First-principles data

When the chromium carbide Cr3C2 (Cmcm, No. 63) is calculated with r²SCAN+rVV10, the bulk elastic modulus is 243 GPa. Experiment gives Cr3C2 (Pnma) a bulk modulus of 319 GPa (polycrystal, ultrasonic interferometry).
When interstitial hydrogen in B2CS (I-42d, No. 122) is calculated with the study of a defect (r²SCAN+rVV10, against HSE06's band edges), the ΔEf of the defect at midgap under optimal growth conditions for its formation is 2.78 eV.
We ran r2SCAN on a (111)-oriented surface of praseodymium europium ruthenium hydride PrEuRuH6 (F-43m, No. 216) (remark: on the PrH3 side of (111), next to Pr) and found that its kinetic barrier to dissociation of surface-bound H2 with the r2SCAN meta-GGA is 0.89 eV, its kinetic barrier to dissociative adsorption of H2 gas with the r2SCAN meta-GGA is 0.783 eV and its TS energy for H2 bond scission calculated with the r2SCAN meta-GGA is 0.78 eV.
We ran r2SCAN on the thallium tin telluride TlSn2Te3 (Immm, No. 71) and found that its enthalpy of formation is -0.27 eV atom⁻¹.
When the titanium palladium silicide TiPd5Si (P4/mmm, No. 123) is calculated with PBEsol, the magnetic moment is 0.00 μ_B/atom.
We ran HSE06+D3 on the strontium gold tin selenide SrAu2SnSe4 (I222, No. 23) and found that its V/N is 26.4 Å³ per atom.
We ran RPA, on RPBE's structures on a (31-1)-oriented surface of hafnium molybdenum carbide Hf2Mo2C3 (C2/m, No. 12) and found that its RPA adsorption energy of CO is -1.13 eV.
When cubic Y2O3 (no spin) is calculated with r2SCAN, the enthalpy of formation is -3.87 eV atom⁻¹. As measured, Y2O3 (Ia-3) has a formation enthalpy of -1906.7 kJ/mol.
When Sr2Hf7O16 (R-3) is calculated with r²SCAN, Reuss's bound at 300 K, the r2SCAN-calculated K_Reuss at 300 K is 190.8 GPa.
When MgAg2GeSe4 (Pc, No. 7) is calculated with DD-r²SCANH with spin-orbit coupling, the calculated VBM–CBM gap is 1.94 eV.
When In2Te2Se (Cc, No. 9) is calculated with r²SCAN+rVV10, the magnetic moment is 0.00 μ_B/atom.
We ran the study of adsorption in HSE06+D4 (starting from r²SCAN's structures) on a (001)-oriented surface of hafnium zirconium nitride HfZr4N4 (I4/m, No. 87) and found that its HSE06+D4 adsorption energy of hydrogen is -0.80 eV.